First-principles data

We ran HSE06 on Ni6Cu4AlGa (space group C2/m) and found that its calculated bandgap energy is 0.00 eV.
When V3Ru2(110) (space group P4/mmm, no. 123) (4.2 Å film) is calculated with PBEsol, the calculated bandgap energy is 0.00 eV.
We ran HSEsol on Mo2CoNi2Si4 (space group P-3m1, no. 164) and found that its calculated bandgap energy is 0.00 eV.
We ran HSE06 on IrAg2Zn8(001) (space group Immm, no. 71) (11.3 Å film) and found that its calculated bandgap energy is 0.00 eV.
When MgCd2Hg2S5(100) (space group Imm2, no. 44) (8.2 Å film) is calculated with PBEsol+D3, the calculated bandgap energy is 1.49 eV.
Experimentally, ZrRe2 (P63/mmc) has a band gap of 0 eV (a metal, no gap). We ran rSCAN on MgZn2-type ZrRe2 and found that its calculated bandgap energy is 0.00 eV.
We ran HSE06 on La8PtAu2 (space group C2/m, no. 12) and found that its calculated bandgap energy is 0.00 eV.
When the (11-20) surface of CaHgBr2 (space group R-3m) (10.4 Å film) is calculated with HSE12s+SOC (remark: doubtful: the result may owe much to the strain of another method's geometry), the calculated bandgap energy is 2.72 eV.